According to DFT (PBEsol), Cu2GaAsSe4 (space group I-4) has an electron effective mass of 0.49 m₀. According to PET-OMat-S (machine-learned potential), WFeB2 (space group Pnma) (under uniaxial strain of +1% in the [001] direction) has a V/N of 9 Å³ per atom. At the DFT (PBEsol) level, Ta7W (space group C2/m) (shear strain of +4.5% between the [010] and [001] directions) shows a density of states within about 0.2 eV of the Fermi energy of 1.123 states/eV per atom, an E_strained − E_unstrained of 7.848 meV per atom and a τ of 3.299 GPa. According to HSE06 hybrid DFT, NaLi2LaP2 (space group P-3m1) has a calculated energy band gap of 1.2 eV. As measured, Lu2Fe17 (P63/mmc) has a saturation moment per atom of 1.78 μB. At the DFT (PBEsol) level, Lu2Fe17 (space group R-3m) shows a net spin moment of 1.6 μB/atom. At the r2SCAN meta-GGA level, Sr2Bi2O2Se3 (space group C2/m) (P = 4 GPa) shows a calculated smallest direct gap of 1.486 eV. At the HSE06 hybrid DFT level, AuCu (space group Pm-3m) (+2.4% biaxial strain in the (001) plane) shows a density of states within about 0.2 eV of the Fermi energy of 0.234 states/eV per atom and a mean Fermi velocity ⟨vF⟩ of 15.21 10⁵ m/s. At the r2SCAN meta-GGA level, Y2Cu2In (space group P4/mbm) (under uniaxial strain of +2.4% in the [110] direction) shows a lattice constant a of 7.534 Å, a unit cell dimension c of 3.751 Å, a density ρ of 6.550 g/cm³, an avg. NN distance rNN of 2.767 Å, a shortest Y–neighbor distance in the first coordination shell of 2.882 Å and a longest Y–X distance (X = first-shell neighbor) of 2.928 Å. At the WC level, aluminum nitride shows an electron effective mass of 0.30 m₀. According to HSEsol, Cr2PdB2 (space group Immm) (remark: not the ground state; doubtful) has a density of states within about 0.2 eV of the Fermi energy of 0.350 states/eV per atom. According to DFT (PBEsol), ordered Ga0.4Al0.6P (space group Cm) has a median of the energy distribution of optical transitions of 4.535 eV. According to PET-OMat-S (machine-learned potential), NpPd2Si2 (space group I4/mmm) has a V/N of 17 Å³ per atom. According to DSH, CaZn2O3 (space group Immm) has a calculated smallest direct gap of 4.775 eV. At the DFT (PBEsol) level, SnGe3Se3Te (space group Amm2) ((100) in-plane biaxial strain of +2%) shows a V/N of 25 Å³ per atom. At the r2SCAN meta-GGA level, Pd5RhCo10 (space group C222) shows a calculated energy band gap of 0.0 eV. At the PET-OMAD-S+D3(BJ) (machine-learned potential) level, Zr3Hf2S7Se3 (space group P3m1) shows a second-order elastic constant C44 of 21.24 GPa and a Poisson's ratio from the Hill-averaged bulk and shear moduli of 0.216. At the DFT (PBEsol) level, Y2NiGa (space group P4/mmm) shows a ΔHf of -0.5 eV atom⁻¹. At the DFT (PBEsol) level, ordered Al0.875In0.125As (space group P-3m1) shows a reflectivity R(λ = 589 nm) of 59.52 %, a real refractive index (589 nm) of 3.623, a k at 589 nm of 3.798, a real refractive index (193 nm) of 0.821 and a k at 193 nm of 2.781. According to HSE06 hybrid DFT, zirconium germanate (space group I4_1/amd) has a calculated energy band gap of 6.4 eV. According to r2SCAN+SOC, CuTa2W5 (space group Pm) (lattice fixed to that of TiTa2W5) has a calculated energy band gap of 0.0 eV. According to DFT-LDA, Cu2As2O7 (space group C2/m) (-0.8% uniaxial strain along [001]) (remark: doubtful: the run may have ended in a false, metastable or unconverged electronic or spin state) has a net spin moment of 0.0 μB/atom. Experiment gives C10H4N4S4 (P21/c) a volume of 13.06 Å³/atom (291 K, diffraction). At the r2SCAN+D3(BJ) level, C10H4N4S4 (space group P2_1/c) shows a V/N of 13 Å³ per atom. At the DFT (PBEsol) level, GdO2 (space group C2/m) shows a shortest Gd nearest-neighbor distance of 2.264 Å. According to LDA (VWN), CoPS3 (space group C2/m) has a density of states within about 0.2 eV of the Fermi energy of 0.537 states/eV per atom. At the r2SCAN meta-GGA level, Pd2Pt3Ni2 (space group I4mm) shows a density of states within about 0.2 eV of the Fermi energy of 1.163 states/eV per atom, a spin polarization near EF of -41.15 % and a maximum atom-resolved spin moment of 0.840 μB. At the HSE06 hybrid DFT level, Cs2NiTeO6 (space group P-3m1) (P = 12 GPa) shows a calculated smallest direct gap of 3.385 eV. According to r2SCAN meta-GGA, vacancy-ordered double perovskite Cs2HfBr6 (space group Fm-3m) (remark: without LO-TO splitting) has an ω_max(Γ) of 200 cm^-1. At the sX-LDA level, TiSnPtS6 (space group P-31c) shows a calculated energy band gap of 1.2 eV. At the PET-MAD-S 1.6 (machine-learned potential) level, Au4AgGa (space group Cmmm) shows a V/N of 17 Å³ per atom. According to r2SCAN meta-GGA, strontium zirconate (space group Cmcm) has a calculated energy band gap of 4.1 eV. In the lab, Co2B (I4/mcm) shows a volume of 8.85 Å³/atom (diffraction). According to SevenNet-l3i5 (machine-learned potential), dicobalt boride (space group Pnma) (remark: doubtful: it relaxed to a cell whose proportions differ from the given one's by over 8%) has a V/N of 9 Å³ per atom. According to r2SCAN meta-GGA, RhGe2 (space group Fm-3m) has a ΔHf of -0.3 eV atom⁻¹.